Compound; Space group; System; Functional; Remark; Result; expt.
Ti1 W2; P63/mmc; -; SevenNet-0 (machine-learned potential); -; volume 17.4 Å³ per atom; -
Ca1 O4 Sr1; C2/m; at 12 GPa; PBEsol; doubtful: two programs disagree under PBEsol; hole mass (harmonic mean over directions) 1.996 m_e; -
barium zincate; P3121; ε_[0001] = +2%, uniaxial; r2SCAN; -; volume 16.9 Å³ per atom; unstrained BaZnO2 (P3121): volume 16.84 Å³/atom (diffraction)
Bi1 Ge1 Se2 Y4; Imma; at 0.5 GPa; r2SCAN; -; density of states within about 0.4 eV of the Fermi level 0.268 states/eV per atom; -
Fe7Ni9; I4/mmm; -; EAM (force field); "not the ground state; doubtful: it relaxed to a cell whose proportions differ from the given one's by over 8%"; "elastic constant C44 106.9 GPa; Poisson's ratio (Hill average) 0.325"; -
Mg1 Pb1 Te6 Zn4; P3m1; -; LDA; -; mean electron mass 0.74 electron masses; -
Ge1 P6 Si2 Zn3; C2; -; r2SCAN; -; "lattice constant a 12.15 Å; lattice constant b 5.300 Å; lattice constant c 7.613 Å; density 3.683 g/cm³; mean distance to the nearest neighbour 2.297 Å; β of the conventional cell 110.0 °"; -
Ba1 O6 Pt2 Sr1; P3m1; -; SevenNet-l3i5 (machine-learned potential); without LO-TO splitting; top optical phonon 680 cm⁻¹; -
Cd5HgS3Te3; Cm; -; r2SCAN; -; hole mass (harmonic mean over directions) 0.244 m_e; -
cubic barium plumbate; Pm-3m; -; WC; doubtful: it includes the strain energy of another functional's geometry; energy of formation -1.70 eV per atom; -
MnFe2PtCo2; P4mm; -; MACE-MPA-0 (machine-learned potential); -; bulk modulus 196 GPa; -
As2 Cs4 Cu1 Hg1; C2/m; -; WC; -; calculated band gap 0.00 eV; -